Simulation summary

compound & space group & case & lab value & method & remark & result \\
\hline
PtNiCu₂Al₆ & #156 & -0.5% biaxial strain in the (0001) plane & - & DFT (r2SCAN) & - & strain normal to the (0001) plane 0.214 % \\
Ta₂CN & #164 & - & - & DFT (LDA) & - & volume 10 Å³ per atom \\
Ca₃YNP₂ & #71 & +1.5% uniaxial strain along [001] & - & QSGW & - & computed smallest direct gap 2.164 eV \\
CaCrF₆ & #225 & on the lattice of CaTiF6 & - & PBEsol+DMFT & - & largest lasting moment of a d shell in the paramagnet 1.958 μB; largest instantaneous moment of a d shell 2.196 μB \\
Ge₆Si₅C₃ & #8 & -1% uniaxial strain along [001] & - & DFT (r2SCAN) & - & lattice constant a 25.76 Å; lattice constant b 3.595 Å; lattice constant c 5.103 Å; density 4.384 g/cm³; mean distance to the nearest neighbour 2.067 Å; shortest distance from Si to its first shell of neighbours 1.909 Å \\
NaLaRuH₆ & #216 & - & - & DFT (PBEsol) & without LO-TO splitting & highest zone-center phonon frequency 1796 cm⁻¹ \\
L12 triiron aluminide & - & - & Fe3Al (Fm-3m): saturation moment per atom 1.3 μB & DFT (LDA) & - & net magnetic moment 1.5 μB per atom \\
Pb₂Sn₃HgTe₆ & #12 & - & - & DFT (r2SCAN) & - & volume 33 Å³ per atom \\
KYNb₂O₆ & #121 & - & - & LAK & - & volume 13 Å³ per atom \\
Al3MoRu2 & P4/mmm & - & - & SevenNet-0 (machine-learned potential) & - & lowest optical phonon at the zone centre (negative if imaginary) 81.84 cm⁻¹ \\
K₂ZrTaO₆ & #225 & +0.75% biaxial strain in the (001) plane & - & DFT (LDA) & - & density of states within about 0.2 eV of the Fermi level 0.506 states/eV per atom; energy relative to the unstrained cell 2.053 meV/atom; mean in-plane stress, positive in tension 3.203 GPa \\
C₄H₈N₃O₄As & #1 & - & - & RPA@r²SCAN & - & formation energy -0.5 eV per atom \\
YRh₂Al₂ & #139 & - & - & MACE-MPA-0 (machine-learned potential) & - & bulk modulus 113 GPa \\
Hf₃C₂N & #164 & - & - & DFT (r2SCAN) & - & bulk modulus 256 GPa \\
TaO2 & I41/amd & - & - & hybrid DFT (HSE06) & doubtful: it includes the strain energy of another functional's geometry & formation energy -2.6 eV per atom \\
Nb5Ag2 & I4/mmm & +2.4% biaxial strain in the (110) plane, other dimensions held & - & DFT (PBEsol) & - & density of states within about 0.2 eV of the Fermi level 0.900 states/eV per atom; energy relative to the unstrained cell 19.61 meV/atom; mean in-plane stress, positive in tension 7.640 GPa \\
KCoO₂ & #194 & - & - & mBEEF & - & formation energy -1.5 eV per atom \\
Ag2MgGeS2Se2 & Fmm2 & - & - & DFT (PBEsol) & - & shear modulus (Hill average) 15.56 GPa; Young's modulus (Hill average) 42.93 GPa; Poisson's ratio (Hill average) 0.379; longitudinal speed of sound in a polycrystal 4.112 km/s; transverse speed of sound in a polycrystal 1.814 km/s \\
Mn₂PtPdNi₂ & #123 & at 2 GPa & - & DFT (r2SCAN) & - & density of states within about 0.2 eV of the Fermi level 0.555 states/eV per atom; spin polarisation near the Fermi level -43.75 %; largest spin moment on one atom 3.941 μB; orbital moment of the most magnetic element 0.010 μB \\
WAu3 & Pmmn & - & - & DFT (r2SCAN) & - & density of states within about 0.4 eV of the Fermi level 0.951 states/eV per atom; shear modulus (Hill average) 48.99 GPa; Young's modulus (Hill average) 135.8 GPa; Poisson's ratio (Hill average) 0.386; longitudinal speed of sound in a polycrystal 3.726 km/s; transverse speed of sound in a polycrystal 1.604 km/s \\
TiSSe & - & two-dimensional (2D) nanosheet, +1% uniaxial strain in its plane, at right angles to a shortest lattice vector & - & SevenNet-l3i5 (machine-learned potential) & - & lowest optical phonon at the zone centre (negative if imaginary) 109.2 cm⁻¹ \\
YHCl₂ & #194 & +1% uniaxial strain along [1-100] & - & GLLB-SC & - & mean electron effective mass 1.43 electron masses \\
CO2 & Cmce & - & CO2 (Pa-3): volume 14.82 Å³/atom (150 K, diffraction) & DFT (LDA) & - & volume 11 Å³ per atom \\
CrAu₅ & #65 & -3.6% uniaxial strain along [010], other dimensions held & - & DFT (PBEsol) & - & computed band gap 0.0 eV \\